Computed values

We ran HSE06+D3 on HS2Ta (R3m, rhombohedral) and found that its softest optical mode frequency at q = 0 (negative if unstable) is 271.1 cm-1.

When CaLaNiCu (Amm2) (-4.5% uniaxial strain along [001], other dimensions held) is calculated with DFT (r2SCAN), the softest optical mode frequency at q = 0 (negative if unstable) is 81.91 cm-1.

When Ir4Ni intermetallic (R-3m, rhombohedral) (-1% biaxial strain in the (0001) plane) is calculated with PET-OMat-S (machine-learned potential), the softest optical mode frequency at q = 0 (negative if unstable) is 65.80 cm-1.

We ran DFT (LDA) on AlB2InP4 (Pmm2, orthorhombic) (at 7.5 GPa) and found that its softest optical mode frequency at q = 0 (negative if unstable) is 77.01 cm-1.

When Ru3IrGeSi3 (R3) is calculated with DFT (PBEsol), the softest optical mode frequency at q = 0 (negative if unstable) is 111.9 cm-1.

When cesium tin lead antimonide (Cs4Sn3PbSb4) (P3m1, trigonal) is calculated with DFT (PBEsol), the softest optical mode frequency at q = 0 (negative if unstable) is 31.54 cm-1.

We ran MACE-MPA-0 (machine-learned potential) on Na2In3Br5 (C2/m) and found that its softest optical mode frequency at q = 0 (negative if unstable) is 31.33 cm-1.

We ran PET-OMat-S (machine-learned potential) on cesium silver hafnium fluoride (CsAgHfF6) (P312, trigonal) (+6.75% shear strain between [1-100] and [11-20]) and found that its softest optical mode frequency at q = 0 (negative if unstable) is 28.57 cm-1.

When MnPt3Ga2 (P-3m1) is calculated with DFT (PBEsol) (remark: not the ground state), the softest optical mode frequency at q = 0 (negative if unstable) is 68.32 cm-1.

When Y6WO12 (R-3) (+1.5% biaxial strain in the (11-20) plane) is calculated with DFT (r2SCAN), the softest optical mode frequency at q = 0 (negative if unstable) is 106.9 cm-1, the average high-frequency dielectric constant is 4.189 and the static refractive index n(0) averaged over directions is 2.047.

We ran hybrid DFT (HSE06) on mercury zinc sulfide (Hg2Zn3S5) (R3m, rhombohedral) (-1% uniaxial strain along [11-20]) and found that its softest optical mode frequency at q = 0 (negative if unstable) is 25.08 cm-1.

We ran MACE-MPA-0+D3(BJ) (machine-learned potential) on magnesium cadmium zinc oxide (Mg2CdZnO4) (P4mm, tetragonal) and found that its softest optical mode frequency at q = 0 (negative if unstable) is 84.97 cm-1.

When 3R-WSe2 (R3m) is calculated with r2SCAN+D3(BJ), the softest optical mode frequency at q = 0 (negative if unstable) is 177.1 cm-1, the mean κ_lat (T = 300 K) is 39.33 W/(m·K), the κ_lat ⊥ c at 300 K is 57.66 W/(m·K), the c-axis κ_lat at 300 K is 2.650 W/(m·K) and the mean κ_lat of the monoisotopic crystal at T = 300 K is 42.20 W/(m·K). Measurements on WSe2 (P63/mmc) find a thermal conductivity of 2.2 W/(m K) (along c, 295 K, time-domain thermoreflectance). Measurements on WSe2 (phase not stated) find a thermal conductivity of 0.05 W/(m K) (along c, record low value, not typical of bulk crystal) and a thermal conductivity of 40 W/(m K) (in the basal plane, 298 K, two-dimensional sample).

We ran DFT (PBEsol) on magnesium zinc telluride (Mg2Zn3Te5) (I-4m2, tetragonal) (+1.5% uniaxial strain along [110]) and found that its softest optical mode frequency at q = 0 (negative if unstable) is 31.55 cm-1, its average high-frequency dielectric constant is 7.526 and its static refractive index n(0) averaged over directions is 2.743.

When Al4Ba2Ga3InSr2 (I4mm, tetragonal) (+1.5% shear strain between [110] and [001]) is calculated with MACE-MPA-0 (machine-learned potential), the softest optical mode frequency at q = 0 (negative if unstable) is 57.80 cm-1.

We ran DFT (r2SCAN) on Fe2RuAl3 intermetallic (P4/mmm, tetragonal) (remark: doubtful: it relaxed to a cell whose proportions differ from the given one's by over 8%) and found that its softest optical mode frequency at q = 0 (negative if unstable) is 19.92 cm-1.

When cesium sodium cadmium arsenide (CsNaCd2As2) (P-3m1, trigonal) is calculated with DFT (PBEsol), the softest optical mode frequency at q = 0 (negative if unstable) is 48.90 cm-1.

When Cd4SnSe5 (I4/mmm) is calculated with PET-OMat-S (machine-learned potential), the softest optical mode frequency at q = 0 (negative if unstable) is 30.58 cm-1.

We ran DFT (PBEsol) on Li3CeBi2 intermetallic (P-3m1, trigonal) (+0.75% biaxial strain in the (10-10) plane) and found that its softest optical mode frequency at q = 0 (negative if unstable) is 64.28 cm-1.

We ran DFT (PBEsol) on Hf2V3Pt intermetallic (R-3m, rhombohedral) (+1.5% uniaxial strain along [0001], other dimensions held) and found that its softest optical mode frequency at q = 0 (negative if unstable) is 105.3 cm-1.

When O4Ra3Sr3Te2 (P-1, triclinic) is calculated with DFT (r2SCAN), the softest optical mode frequency at q = 0 (negative if unstable) is 30.40 cm-1, the average high-frequency dielectric constant is 4.277 and the static refractive index n(0) averaged over directions is 2.068.

We ran GFN1-xTB (tight binding) on rock-salt TiC (Fm-3m) (+1.5% uniaxial strain along [110]) and found that its softest optical mode frequency at q = 0 (negative if unstable) is 358.9 cm-1.

When cadmium mercury sulfide (Cd3HgS4) (P3m1, trigonal) is calculated with DFT (PBEsol), the softest optical mode frequency at q = 0 (negative if unstable) is 26.08 cm-1, the mean κ_lat (T = 300 K) is 3.680 W/(m·K), the κ_lat ⊥ c at 300 K is 4.337 W/(m·K), the c-axis κ_lat at 300 K is 2.367 W/(m·K) and the mean κ_lat of the monoisotopic crystal at T = 300 K is 3.782 W/(m·K).

We ran hybrid DFT (HSE06) on KCoSe2 (R3m) and found that its softest optical mode frequency at q = 0 (negative if unstable) is 100.8 cm-1.

We ran DFT (PBEsol) on Al2B2AsBi3 (C2) and found that its softest optical mode frequency at q = 0 (negative if unstable) is 54.84 cm-1.

When FePS (P21/c, monoclinic) is calculated with MACE-MPA-0 (machine-learned potential), the softest optical mode frequency at q = 0 (negative if unstable) is 149.4 cm-1.

When tin platinum selenide (Sn2PtSe6) (P-31m, trigonal) (+1.5% biaxial strain in the (0001) plane, other dimensions held) is calculated with rev-vdW-DF2, the softest optical mode frequency at q = 0 (negative if unstable) is 51.51 cm-1.

We ran DFT (r2SCAN) on Ti2Sn intermetallic (P63/mmc, hexagonal) (-3% biaxial strain in the (0001) plane) and found that its softest optical mode frequency at q = 0 (negative if unstable) is 31.50 cm-1.

When hafnium tin sulfide (HfSnS4) (P3m1, trigonal) (+4.5% uniaxial strain along [1-100]) is calculated with PET-OMat-S+D3(BJ) (machine-learned potential), the softest optical mode frequency at q = 0 (negative if unstable) is 17.73 cm-1.

We ran DFT (PBEsol) on Au2CdS4Si (Pmn21, orthorhombic) (on the lattice of Au2ZnSiS4) and found that its softest optical mode frequency at q = 0 (negative if unstable) is 14.27 cm-1, its average high-frequency dielectric constant is 8.928 and its static refractive index n(0) averaged over directions is 2.988.

When Al7As2Sb5 (R3m) (-2% uniaxial strain along [11-20]) is calculated with hybrid DFT (HSE06), the softest optical mode frequency at q = 0 (negative if unstable) is 32.90 cm-1.

When barium calcium tin oxide (BaCaSnO4) (Cmcm, orthorhombic) is calculated with DFT (PBEsol), the softest optical mode frequency at q = 0 (negative if unstable) is -160.9 cm-1, the average high-frequency dielectric constant is 4.244 and the static refractive index n(0) averaged over directions is 2.060.